First-principles data

Crystal, Space group, Case, lab value, Functional, Remark, Result
defect chalcopyrite CdIn₂Se₄, "I-4, No. 82", -, "band gap 1.3 eV (β, indirect, absorption edge)", PBE+D3(BJ), -, calculated band gap 0.98 eV
InAlGa₂Se₆, "Cm, No. 8", -, -, LDA, -, formation energy -0.58 eV/atom
NbO2, P42/mnm, on the lattice of VO2, -, RPBE, -, density of states within about 0.2 eV of the Fermi level 0.523 states/eV per atom
Ca2TiSiO6, P4/mmm, -, -, rigid-ion Morse (force field), without LO-TO splitting, highest zone-center phonon 824 cm-1
HfF₂I₂, "P2/m, No. 10", using the HfF₂Br₂ cell parameters, -, HSE06@PBE, -, calculated smallest direct gap 2.850 eV
ScGe₂NbO₈, "I-4, No. 82", [001] axis strained uniaxially by +1%, -, PBE, -, calculated band gap 2.93 eV
MgAg₄Sn, "F-43m, No. 216", using the MgCu₄Sn cell parameters, -, LDA, -, calculated band gap 0.00 eV
WMoGeSi₃, "Amm2, No. 38", [100] axis strained uniaxially by +1%, -, PBE, -, "energy relative to the unstrained cell 1.671 meV/atom; uniaxial stress, positive in tension 3.902 GPa"
Nb₃AlC₂, "P6₃/mmc, No. 194", "+2% biaxial strain parallel to (0001), zero out-of-plane strain", -, r2SCAN, -, "density of states within about 0.4 eV of the Fermi level 0.324 states/eV per atom; energy relative to the unstrained cell 16.41 meV/atom; mean in-plane stress, positive in tension 9.372 GPa"
Na₂ZnSnO₄, "C222₁, No. 20", -, -, PBEsol, -, formation energy -1.61 eV/atom
SnF₂, "P4₁2₁2, No. 92", initialized in the P212121 phase, SnF2 (P212121): volume 18.11 Å³/atom (diffraction), PET-OMAD-S (machine-learned potential), -, volume 17.5 Å³/atom
MgCaO2, R-3m, "+2% biaxial strain in the (11-20) plane, other dimensions held", -, PBEsol, -, calculated band gap 4.04 eV
SnSi₇, "R3, No. 146", under biaxial strain of -1.5% in the (11-20) plane, -, PBEsol, -, "energy relative to the unstrained cell 5.235 meV/atom; mean in-plane stress, positive in tension -2.956 GPa"
Cu3Au-type ScIr₃, -, -, -, PBE, -, lowest optical phonon at the zone centre (negative if imaginary) 119.1 cm⁻¹
rock salt CdTe, "Fm-3m, No. 225", -, CdTe (F-43m): volume 34.01 Å³/atom (diffraction), LDA, -, volume 26.6 Å³/atom
ScTaO₄, "P-4m2, No. 115", -, -, PBEsol, without LO-TO splitting, highest zone-center phonon 682 cm-1
La₂YLuO₆, "Pm, No. 6", [100] axis strained uniaxially by -1.5%, -, MACE-MPA-0 (machine-learned potential), -, volume 14.8 Å³/atom
EuRh₈CoSi₂, "I4₁/amd, No. 141", -, -, PBE+U, -, volume 15.2 Å³/atom
B1 PbSe, -, initialized in the R3m phase, volume 28.71 Å³/atom (diffraction), GFN1-xTB (tight binding), -, volume 26.0 Å³/atom
C15 HfCo₂, "Fd-3m, No. 227", [001] axis strained uniaxially by +3%, -, PET-OMat-S (machine-learned potential), -, "energy relative to the unstrained cell 5.731 meV/atom; uniaxial stress, positive in tension 4.461 GPa"
AgAu4Sb, P-6m2, -, -, PBEsol, -, formation energy 0.03 eV/atom
Mg₄As₂O₉, "P-3, No. 147", -, -, SevenNet-0 (machine-learned potential), -, volume 10.2 Å³/atom
PtNi3GeSi3, Pm, +3% uniaxial strain along [100], -, PET-OMAD-S (machine-learned potential), -, volume 13.0 Å³/atom
Pb8STe7, Pmmm, -, -, PBEsol, doubtful, electron effective mass 0.13 m_e